Simulation summary

BaFeAsO6 [P312], on the lattice of BaRuAsO6 by LDA (VWN) => maximum spin magnetic moment on a single atom 2.225 Bohr magnetons
MgRhPdZn [F-43m] by DFT (LDA) => E_f -0.58 eV atom⁻¹
L12 PdCu₃ [Pm3̄m, no. 221], pressurized to 3 GPa by r2SCAN-L => atomic volume 12.5 Å³/atom; vs observed: PdCu3 (Pm-3m) at ambient pressure: volume = 12.56 Å³/atom (diffraction)
Ta2AuAl [I4/mmm] by DFT-PBEsol (remark: doubtful) => free-carrier plasma energy in the c direction 3.929 eV
Zn₂GeSiSb₂As₂ [C2, no. 5] by mBEEF => electron band mass 0.15 m_0
SrLa₂S₂H₄ [I4/mmm, no. 139] by SOGGA => lowest Γ-point phonon frequency excluding acoustic modes (imaginary reported as negative) 74.74 cm-1, mean electronic dielectric constant ε∞ 6.706, n_avg (long-wavelength limit, mean over directions) 2.590
CaHfO3 [R-3] by B1WC => calculated lowest direct band-gap energy E_dir 6.524 eV
BaCu₂GeS₃Se [P1, no. 1] by r2SCAN+D3(BJ) => lowest Γ-point phonon frequency excluding acoustic modes (imaginary reported as negative) 24.81 cm-1
Hg2Pb2AsP2Sb [C2], on the lattice of Cd2Pb2AsP2Sb by hybrid DFT (HSE06) => calculated band gap 0.00 eV
TiAu2Cd [Fm-3m] by hybrid DFT (HSE06) => electronic density of states near the Fermi level (within about 0.2 eV) 0.423 states/eV per atom, mean Fermi velocity ⟨vF⟩ 6.140 10⁵ m/s
wolframite-type ScNbO4 [P2/c], +2% uniaxial strain along [001] by hybrid DFT (HSE06) => calculated band gap 5.13 eV; vs observed: ScNbO4 (P2/c): optical gap = 4.8 eV (from a fit with excitons, not a Tauc plot, at room temperature, by diffuse reflectance, on a powder)
ordered K₀.₅Li₀.₅O [P6₃/mmc, no. 194] by DFT-PBEsol => hole effective mass (harmonic mean over directions) 1.524 m_0
Cs₂PtF₄Cl₂ [I4/mmm, no. 139] by DFT (r2SCAN) => a-axis lattice constant 7.055 angstrom, mass density 4.880 g/cm^3, mean NN distance 2.334 angstrom
cubic BaF₂ [Fm3̄m, no. 225], initial space group C2/m by DFT-PBEsol => lowest Γ-point phonon frequency excluding acoustic modes (imaginary reported as negative) 180.2 cm-1, lattice thermal conductivity (κxx + κyy + κzz)/3 at 300 K 6.268 W/m-K, lattice thermal conductivity (κxx + κyy + κzz)/3 at 300 K with one isotope per element 6.282 W/m-K; vs observed: thermal conductivity = 12 W/(m K) (fluorite, 300 K)
KNa₂TlBrCl₃ [Pm, no. 6] by hybrid DFT (HSE06) => atomic volume 28.8 Å³/atom
IrPtGe4 [P4/mmm] by hybrid DFT (HSE06) => calculated band gap 0.00 eV
GaAlBSb₃ [Imm2, no. 44] by DFT-PBEsol => incompressibility 64 GPa
Ta₂NbSi₂C₅ [P3m1, no. 156] by r2SCAN+SOC => electronic density of states near the Fermi level (within about 0.2 eV) 0.382 states/eV per atom
Ca₂InSbO₆ [C2/m, no. 12] by DFT (LDA) => calculated lowest direct band-gap energy E_dir 2.215 eV; vs observed: Ca2InSbO6 (P21/c): band gap = 4.5 eV (powder, diffuse reflectance)
ordered PbSe₀.₆Te₀.₄ [C2/m, no. 12] by r2SCAN+rVV10 => calculated lowest direct band-gap energy E_dir 0.756 eV
PbMnBr₂I₂ [C2/m, no. 12], same cell size and shape as PbCdBr₂I₂ by r2SCAN+D3(BJ) => mean NN distance 2.843 angstrom, average nearest-neighbor distance at the 6-coordinate Mn site 2.868 angstrom
Na4Au2PAs [Amm2] by DFT (r2SCAN) => lowest Γ-point phonon frequency excluding acoustic modes (imaginary reported as negative) 47.57 cm-1
rubidium thallium iodide (Rb₂TlI₃) [Immm, no. 71] by DFT (LDA) => atomic volume 42.6 Å³/atom
lanthanum palladium silicide (La₂Pd₂Si) [Immm, no. 71] by DFT-PBEsol => ρ(300 K) 46.3 μΩ cm
ZrTaSi [I4/mmm] by GAM => atomic volume 17.5 Å³/atom
platinum bismuth telluride (PtBiTe) [Pmn2₁, no. 31] by r2SCAN+SOC => atomic volume 26.5 Å³/atom
Zn₃BeN₂O [P4/mmm, no. 123] by SevenNet-0 (machine-learned potential) => lowest Γ-point phonon frequency excluding acoustic modes (imaginary reported as negative) 87.19 cm-1
BiTeS [C2/m], +3.6% uniaxial strain along [010] by PET-OMAD-S (machine-learned potential) => atomic volume 30.5 Å³/atom
potassium rhodium selenide (KRhSe₂) [R3m, no. 160], +3% biaxial strain parallel to (0001) by DFT (r2SCAN) (remark: without LO-TO splitting) => highest phonon wavenumber at q = 0 (without LO–TO splitting) 227 cm-1
MgP₂O₆ [P3̄1m, no. 162], same cell size and shape as MgAs₂O₆ by DFT-PBEsol => calculated lowest direct band-gap energy E_dir 3.685 eV
AsP₃O₄F₄ [P1, no. 1] by rVV10 (remark: without LO-TO splitting) => highest phonon wavenumber at q = 0 (without LO–TO splitting) 856 cm-1
ZrS₂Br₂ [C2/m, no. 12], -1% biaxial strain parallel to (001) by PBE0-1/3 => calculated band gap 3.71 eV